DFT results

Q: What does r2SCAN meta-GGA give for pyrite-type lead(IV) oxide [Pa3̄] (+3% [111] uniaxial strain)?
A: The lattice constant a is 5.403 Å, the density is 10.08 g/cm³, the mean distance to the nearest neighbour is 2.190 Å, the shortest distance from Pb to its first shell of neighbours is 2.178 Å, the longest distance from Pb to its first shell of neighbours is 2.246 Å and the mean transverse strain is -0.814 %.
Experimentally, unstrained PbO2 (P42/mnm) has a density of 9.37 g/cm³ (298 K).

Q: What does DFT-LDA give for tetragonal CdPdCs₂Br₆ [I4/mmm]?
A: The mean electron mass is 0.85 electron masses.

Task: estimate the rMS-RPBEl result for trigonal SnVW₂Se₈ [P3m1] (in the W₂VSnS₈ lattice).
Answer: computed band gap 0.00 eV

Q: What does r2SCAN+D3(BJ) give for C4H5N3O2 [P1] (+3% uniaxial strain along [100])?
A: The volume is 9.3 Å³ per atom.
In the lab, unstrained C4H5N3O2 (P1) shows a volume of 9.69 Å³/atom (105 K, diffraction).

Task: estimate the r2SCAN meta-GGA result for YTi3N4 [P63/mmc] (on the lattice of YHf3N4).
Answer: computed band gap 0.00 eV

Q: What does DFT (PBEsol) give for wolframite-type gallium orthotantalate (remark: without LO-TO splitting)?
A: The top optical phonon is 821 cm⁻¹.

Q: What does r2SCAN meta-GGA give for tetragonal V₃S [I4̄2m]?
A: The lattice constant a is 9.396 Å, the lattice constant c is 4.526 Å, the density is 6.147 g/cm³ and the mean distance to the nearest neighbour is 2.341 Å.
In experiments on it, a = 9.47, c = 4.589 Å (diffraction).

Q: What does HSE06+D3 give for C13H6F3I2N [P212121] (remark: doubtful)?
A: The hole mass (harmonic mean over directions) is 5.273 m_e.